vacancy-ordered double perovskite Cs2GeCl6: theory against experiment

Volume
- experiment: 29.56 Å³/atom (diffraction)
- calculated, LDA: 26.7 Å³/atom
- calculated, TPSS: 33.19 Å³/atom
- calculated, PW91: 32.61 Å³/atom
- calculated, HSE06: 32.04 Å³/atom
- calculated, MACE-MPA-0+D3(BJ) (machine-learned potential): 30.38 Å³/atom
- calculated, r2SCAN: 30.55 Å³/atom
- calculated, PBEsol: 29.54 Å³/atom
- calculated, PBE: 32.98 Å³/atom
- calculated, MACE-MPA-0 (machine-learned potential): 33.47 Å³/atom
- calculated, SevenNet-l3i5 (machine-learned potential): 32.94 Å³/atom

Formation energy
- experiment: -1451 kJ/mol, or -1.671 eV/atom (formation enthalpy, single crystal, 298 K)
- calculated, PBEsol: -1.494 eV/atom
- calculated, LDA: -1.664 eV/atom
- calculated, HSE06: -1.522 eV/atom
- calculated, r2SCAN: -1.651 eV/atom
- calculated, PBE: -1.457 eV/atom
- calculated, MACE-MPA-0 (machine-learned potential): -1.548 eV/atom

Lattice constant a
- experiment: 10.21 Å (I1_1)
- experiment: 10.23 Å (K2PtCl6 type)
- experiment: 10.2 Å (cubic)
- calculated, PBE: 10.58 Å
- calculated, HSE06: 10.49 Å